DFT results

Within DFT (r2SCAN), Sr$_4$Ba$_3$O$_7$ (Immm) is found to have a volume per atom of 19 Å^3/atom.
Within DFT (r2SCAN), Ni$_2$Hf (I4/mmm) is found to have a volume per atom of 14 Å^3/atom. As measured, Ni2Hf (Fd-3m) has a volume of 13.72 Å³/atom (diffraction).
Within DFT (r2SCAN), KAsTeO$_6$ (Imma) (spin polarisation off) is found to have a volume per atom of 13 Å^3/atom.
Sc$_2$SrO$_2$ (I4/mmm) was studied in r2SCAN+rVV10, where its volume per atom equals 23 Å^3/atom.
Within r2SCAN+rVV10, La4ZnTe3 (Cmmm) is found to have a volume per atom of 33 Å^3/atom.
Ni$_4$La$_2$GeP$_3$ (P4mm) was studied in DFT (r2SCAN), where its volume per atom equals 16 Å^3/atom.
Within r2SCANh, Zn$_2$SeS (P-4m2) is found to have a volume per atom of 21 Å^3/atom.
Within DFT (PBEsol), dizirconium silicide (I4/mcm) is found to have a volume per atom of 19 Å^3/atom. In the lab, it shows a volume of 19.39 Å³/atom (diffraction).
Within DFT (r2SCAN), A15 SnMo$_3$ (Pm-3n) is found to have a volume per atom of 17 Å^3/atom.
α-Zn$_2$BaAs$_2$ (Pnma) was studied in r2SCAN+rVV10, where its volume per atom equals 23 Å^3/atom. As measured, it has a volume of 23.19 Å³/atom (diffraction).
Ru$_6$WSc$_5$ (Cmmm) was studied in DFT (r2SCAN), where its volume per atom equals 16 Å^3/atom.
Within DFT (r2SCAN), Ti$_5$Mg$_2$C$_3$ (R-3m) is found to have a volume per atom of 14 Å^3/atom.
Within DFT (r2SCAN), AlZn$_2$Ti (P4/mmm) is found to have a volume per atom of 15 Å^3/atom.
Within DFT (r2SCAN), BaZnOTe (P3m1) is found to have a volume per atom of 26 Å^3/atom.
Within r2SCAN+U, NiTiTeO6 (P42nm) is found to have a volume per atom of 11 Å^3/atom.
Within r2SCAN+rVV10, Sr2CdSbP (Cmc21) is found to have a volume per atom of 30 Å^3/atom.